{"formula": "zinc-blende tin carbide", "xc": "mBJ", "computed E_g (direct) [eV]": 1.128}
{"formula": "tetragonal perovskite strontium hafnate", "case": "-0.8% biaxial strain parallel to (001)", "xc": "PET-MAD-S 1.6+D3(BJ) (machine-learned potential)", "mean atomic volume [Å³/atom]": 13.4}
{"formula": "tetragonal ZnSn3O4 (zinc tin oxide)", "sg": "P4mm", "xc": "rVV10", "mean atomic volume [Å³/atom]": 18.1}
{"formula": "monoclinic InAlS3 (indium aluminum sulfide)", "sg": "C2/m", "xc": "optB88-vdW", "directional harmonic mean hole mass ⟨1/m_h*⟩⁻¹ [m_e]": 0.372}
{"formula": "Ga3AlAs2Bi2", "sg": "Pm", "case": "+1% biaxial strain in the (001) plane", "xc": "DFT (PBEsol)", "electronic density of states near the Fermi level (within about 0.2 eV) [states/eV per atom]": 0.085}
{"formula": "SiO2", "sg": "P6322", "expt.": "SiO2 (rutile (stishovite), P42/mnm): highest zone-centre phonon 967 cm⁻¹ (Raman scattering)", "xc": "DFT (PBE)", "remark": "without LO-TO splitting", "highest-frequency Γ mode without LO–TO splitting [cm⁻¹]": 1226}
{"formula": "orthorhombic HfNb3O8 (hafnium niobium oxide)", "sg": "Immm", "xc": "DFT (PBEsol)", "electronic density of states near the Fermi level (within about 0.4 eV) [states/eV per atom]": 0.551}
{"formula": "Ba2S3", "sg": "I41md", "case": "+1.5% uniaxial strain along [001]", "xc": "DFT (PBEsol)", "directional harmonic mean hole mass ⟨1/m_h*⟩⁻¹ [m_e]": 1.200, "ΔE vs. the undeformed cell [meV/atom]": 1.059, "uniaxial tensile stress (negative in compression) [GPa]": 0.835}
{"formula": "tetragonal BTO", "case": "-1.2% biaxial strain parallel to (001)", "expt.": "unstrained BaTiO3 (tetragonal, P4mm): smallest direct gap 3.13 eV (single crystal, 298 K, from k^2 extrapolation, optical absorption edge)", "xc": "GW (G0W0 from PBE)", "computed E_g (direct) [eV]": 4.089}
{"formula": "rhombohedral In2GaAlO6 (indium gallium aluminum oxide)", "sg": "R3", "case": "uniaxial [0001] strain of +2%, laterally clamped", "xc": "DFT (PBEsol)", "⟨d_NN⟩ [Å]": 1.964, "shortest bond length from Al to its first coordination sphere [Å]": 1.900, "d_max from Al to its first coordination shell [Å]": 2.016}
{"formula": "orthorhombic CdHgSTe", "sg": "Pmm2", "xc": "r2SCAN meta-GGA", "ΔH_f [eV per atom]": -0.40}
{"formula": "monoclinic lithium manganese(III) oxide (LiMnO2)", "sg": "P2/c", "case": "at 2 GPa", "xc": "DFT (PBE)", "net spin moment [μ_B/atom]": 0.00}